We ran r²SCAN on La2SbS in C2/m and found that its volume is 30.8 Å³ per atom. We ran rVV10 on SnSe in Fmm2 and found that its volume is 30.1 Å³ per atom. Experimentally, SnSe (Fm-3m) has a volume of 27.27 Å³/atom (diffraction). We ran PBEsol on Be3Cd2STe4 in R3m and found that its volume is 24.8 Å³ per atom. When Fe2YSiGe in I4mm is calculated with r²SCAN (remark: doubtful: it relaxed to a cell whose proportions differ from the given one's by over 8%), the volume is 16.1 Å³ per atom.